{"formula": "Cd3Hg3S4Se2", "sg": "No. 8", "case": "+0.8% [100] uniaxial strain", "xc": "DFT (PBEsol)", "distance from Se to its farthest first-shell neighbor [Å]": 2.654, "average lateral strain [%]": -0.295}
{"formula": "SSe3Te2Zn6", "sg": "No. 156", "case": "at 1.5 GPa", "xc": "DFT (PBE)", "ΔV/V0 [%]": -2.657}
{"formula": "BiLi6P", "sg": "No. 187", "case": "(0001) in-plane biaxial strain of -0.75%", "xc": "DFT (PBEsol)", "remark": "without LO-TO splitting", "highest optical phonon frequency at Γ [1/cm]": 492}
{"formula": "AlO3Y", "sg": "No. 155", "lab value": "AlO3Y (P63/mmc): volume 12.34 Å³/atom (diffraction)", "xc": "DFT (PBE)", "average volume per atom [Å³/atom]": 11.6}
{"formula": "Ba2O6SnTi", "sg": "No. 123", "xc": "GLLB-SC", "theoretical Eg [eV]": 4.15}
{"formula": "O4RhSr2", "sg": "No. 139", "case": "at 10 GPa", "xc": "DFT (PBEsol)", "remark": "doubtful", "average DOS within approximately ±0.2 eV of the Fermi level [states/eV per atom]": 0.499, "spin polarization near the Fermi level [%]": -17.44, "maximum site-projected spin moment [μB]": 0.438}
{"formula": "SiSn", "sg": "F-43m", "xc": "MS2", "average volume per atom [Å³/atom]": 27.1}
{"formula": "C3NbTa2", "sg": "No. 71", "case": "-3.6% strain along [100], no Poisson relaxation", "xc": "DFT (PBEsol)", "nearest-neighbor distance averaged over all atoms [Å]": 2.180, "minimum first-shell distance around Ta [Å]": 2.175, "distance from Ta to its farthest first-shell neighbor [Å]": 2.223}
{"formula": "Sn5SSeTe3", "sg": "I4mm", "case": "on the lattice of Pb5SSeTe3", "xc": "DFT (PBE)", "remark": "doubtful: the gap is so narrow that the bands may be inverted", "conduction-band effective mass [m_0]": 0.38}
{"formula": "FeS2SbTe2", "sg": "No. 187", "xc": "DFT (PBE)", "theoretical Eg [eV]": 0.00}
{"formula": "FeSe", "sg": "No. 225", "xc": "rev-vdW-DF2", "remark": "not the ground state", "average DOS within approximately ±0.2 eV of the Fermi level [states/eV per atom]": 1.923, "mean magnitude of the group velocity on the Fermi surface [10⁵ m/s]": 2.404, "spin polarization near the Fermi level [%]": -73.85, "maximum site-projected spin moment [μB]": 2.696}
{"formula": "Ge8STe7", "sg": "No. 47", "xc": "PET-OMAD-S (machine-learned potential)", "Hill shear modulus [GPa]": 31.08, "aggregate Young's modulus Y (VRH) [GPa]": 79.34}